DFT results

Calculations on a film, in (110) orientation, of GaBi (gallium bismuthide) (~9 Å thick, outermost Bi replaced by P) with PBEsol yield a work function of 4.76 eV. With CHGNet 0.3.0+D3(BJ) (machine-learned potential), we obtain for the (1 0 0) surface plane of HfGeO4 (hafnium germanate) (Cmmm) (13.1 Å slab) a surface energy γ of 1.05 J/m². Calculations on GaAlSr6N6 (P-6) with PET-OMat-S (machine-learned potential) yield a Hill-averaged shear modulus G_H of 35.96 GPa, an E_Hill of 89.62 GPa, a highest zone-center phonon frequency of the computed cell of 658.6 cm⁻¹, an energy relative to the composition-weighted average of Sr3GaN3 and Sr3AlN3 in their P63/m forms of 0.105 meV atom⁻¹, a Poisson's ratio ν_H in the Hill approximation of 0.246 and a speed of sound (longitudinal, polycrystalline) of 4.995 km s⁻¹. With PBE, we obtain for a film, in (001) orientation, of Cu (copper) (with a thickness of about 7 Å) a work function of 4.58 eV. With PBE, we obtain for the (010) surface of GaAl3PAs3 (Cm) (8.0 Å film) an ionisation energy of 5.35 eV. Calculations on the (11-20) surface of SnGe2Se2Te (P3m1) (4.1 Å film) with PBE yield a CBM depth below vacuum of 3.88 eV. With HSE06, we obtain for the (0001) surface plane of hexagonal-diamond germanium (P6_3/mmc) (13.2 Å thick hydrogen-passivated film) an ionisation energy of 4.59 eV. With PBEsol, we obtain for the (1 0 0) surface plane of Mo2W3 (C2/m) (19.5 Å slab) a mean density of states in a window of roughly ±0.2 eV centred on E_F of 0.651 states/eV per atom. Calculations on the (1 0 0) surface plane of AlGa2As3 (Imm2) (10.2 Å slab) with vdW-DF-C09 (remark: doubtful: it includes the strain energy of another functional's geometry) yield a surface energy γ of 0.87 J/m². Calculations on the (1 1 0) surface plane of GaLaSb2 (C222_1) (12.8 Å slab) with PBEsol yield a surface energy γ of 0.97 J/m². In experiments on AlSb (F-43m), the shear modulus is 31.9 GPa, the Young's modulus is 79.4 GPa (zincblende, isotropic polycrystal average), the C11 is 87.69 GPa (single crystal, 298 K), the C12 is 44.3 GPa (cubic ZnS structure), the C44 is 41.55 GPa (sphalerite, 300 K, ultrasonic wave propagation) and the Poisson's ratio is 0.268 (isotropic average of measured elastic constants). With PBE+D4, we obtain for zinc-blende aluminum antimonide a Hill-averaged shear modulus G_H of 30.12 GPa, an E_Hill of 76.16 GPa, an elastic stiffness c11 of 81.71 GPa, an elastic stiffness c12 of 39.98 GPa, an elastic stiffness c44 of 38.51 GPa and a Poisson's ratio ν_H in the Hill approximation of 0.264. With WC, we obtain for the (0 0 1) surface plane of Pd (palladium) (Fm-3m) (21.3 Å slab) a mean density of states in a window of roughly ±0.2 eV centred on E_F of 2.165 states/eV per atom. With PBE, we obtain for N on the C site (N_C) in GeSi4C (Cm) (1 in every 6 substituted) a lattice constant a of 12.08 Å, a unit-cell parameter b of 3.648 Å, a unit-cell edge length c of 5.119 Å, an average distance from the impurity site to the 4 nearest atoms of 2.049 Å and a change in average atomic volume of 0.176 %. Calculations on a 2D sheet of TaGaTe4 (P2/m) (number of layers: 3) with r2SCAN yield a work function of 5.04 eV. Calculations on the (1 0 0) surface plane of orthorhombic copper germanium selenide (4.0 Å slab) with PBEsol yield a CBM depth below vacuum of 4.22 eV. With r2SCAN+D3(BJ), we obtain for Sb substituting for Sn (site 3 of 4) in Sn2SSe3 (P2/m) (12.5% Sb) a lattice constant a of 6.561 Å, a unit-cell parameter b of 3.802 Å, a unit-cell edge length c of 12.33 Å, an average distance from the impurity site to the 6 nearest atoms of 2.697 Å and a change in average atomic volume of 0.516 %. Calculations on the (1 0 0) surface plane of NaZnSb (sodium zinc antimonide) (P4/nmm) (4.4 Å slab) with r2SCAN yield an avg. NN distance r_NN of 2.761 Å, a height difference between the highest and lowest nuclei in the film of 2.291 Å and a shortest interatomic contact of 2.638 Å. With revPBE, we obtain for the (1 1 0) surface plane of chalcopyrite silver thiogallate (I-42d) (4.0 Å slab) an ionisation energy of 6.17 eV. When BN (cubic, F-43m) is measured, the electron affinity is -0.3 eV. With HSE06@PBE, we obtain for a sheet of BN (Fmm2) (3 layers) a CBM depth below vacuum of 1.39 eV. When Pd3Sc (Pm-3m) is measured, a = 3.969 Å (diffraction). With PBEsol, we obtain for L12 Pd3Sc (Pm-3m) a lattice constant a of 3.943 Å. With vdW-DF2, we obtain for Zn substituting for In (site 1 of 5) in In5AlSb6 (P1) (1 in 10) (remark: doubtful: it includes the strain energy of another functional's geometry) a substitution energy of 0.44 eV. Calculations on a neutral Sc vacancy (V_Sc) (site 4 of 4) in Al2Sc4YN7 (Cm) (cell size N_atoms = 42) with PBEsol (remark: doubtful) yield a total spin magnetic moment of the cell of 0.995 Bohr magnetons. As measured, SiC (P63mc) has a = 3.081, c = 10.085 Å (4H). With PBEsol, we obtain for 4H-SiC (P63mc) a lattice constant a of 3.084 Å and a unit-cell edge length c of 10.10 Å. Experiment gives GeSe (Pnma) an electron affinity of 4.27 eV (ionisation energy less the band gap). With rev-vdW-DF2, we obtain for a sheet of α-GeSe (Pnma) (3 layers) a CBM depth below vacuum of 3.82 eV.